Computed values

HSE predicts that V substituting for Ta in Ta2O5 in Pmmn (6.25% V) has a calculated largest energy gap near the Fermi level of 3.273 eV and a calculated gap between the highest occupied and lowest unoccupied levels of 3.273 eV. When undoped Ta2O5 (Amm2) is measured, the band gap is 4.0 eV (powder, diffuse reflectance).
DD-r2SCANH predicts that Ag2Ga2SeTe3 in C2 has a calculated largest energy gap near the Fermi level of 1.276 eV and a calculated gap between the highest occupied and lowest unoccupied levels of 1.276 eV.
HSE gives O substituting for N in Rb2TeN2 in C2/c (1 in 12) a calculated largest energy gap near the Fermi level of 2.053 eV, a calculated gap between the highest occupied and lowest unoccupied levels of 2.053 eV, a net magnetic moment of the simulation cell (spin only) of 1 μ_B and a largest local magnetic moment (spin contribution) of 0.334 μ_B.
RS-DDH predicts that Ni replacing Cu in SrYCuSeTe2 in Cmcm (on 1 of 6 sublattice sites) (remark: doubtful: the step to a band edge, which was taken from another method's bands, may not hold here) has a calculated largest energy gap near the Fermi level of 1.649 eV and a calculated gap between the highest occupied and lowest unoccupied levels of 1.649 eV.
HSE06+D3(BJ) gives the neutral Te vacancy in Hf3S5Te in P31m (supercell of 54 atoms) a calculated largest energy gap near the Fermi level of 1.411 eV.
r2SCAN+D3(BJ)-ATM predicts that BeCu2SiTe4 in I-42m has a calculated largest energy gap near the Fermi level of 0.332 eV and a calculated gap between the highest occupied and lowest unoccupied levels of 0.332 eV.
HSE03 predicts that Ru replacing Ta in Ta2VO6 in P42/mnm (on 1 of 8 sublattice sites) (remark: not the ground state; doubtful: the run may have ended in a false, metastable or unconverged electronic or spin state) has a calculated largest energy gap near the Fermi level of 0.549 eV, a calculated gap between the highest occupied and lowest unoccupied levels of 0.000 eV and a largest local magnetic moment (spin contribution) of 1.973 μ_B.
HISS predicts that Re replacing Si in magnesium orthosilicate in Cmc21 (on 1 of 6 sublattice sites) has a calculated largest energy gap near the Fermi level of 3.517 eV, a calculated gap between the highest occupied and lowest unoccupied levels of 3.517 eV, a net magnetic moment of the simulation cell (spin only) of 3 μ_B and a largest local magnetic moment (spin contribution) of 1.737 μ_B. Measurements on undoped Mg2SiO4 (forsterite, Pnma) find a band gap of 8.4 eV (single crystal).